When CuMgBa (space group #129) (ε_biax = +1% in the (001) plane) is calculated with OFR2, the D(E) averaged from about 0.2 eV below to about 0.2 eV above EF is 0.790 states/eV per atom.

When Sb₂RuFeO₆ (space group #8) is calculated with BLYP, the magnetic moment is 0.55 μB per atom.

When SnMg₂Se₄ (space group #227) (ε_biax = -0.8% in the (001) plane) is calculated with MS0, the total energy per atom referenced to zero strain is 0.814 meV per atom and the half-trace of the in-plane stress tensor (compression negative) is -0.586 GPa.

We ran DFT-LDA on Cu2CdSnSe4 (space group Fmm2) and found that its calculated Eg is 0.00 eV. Experimentally, Cu2CdSnSe4 (I-42m) has a band gap of 0.96 eV.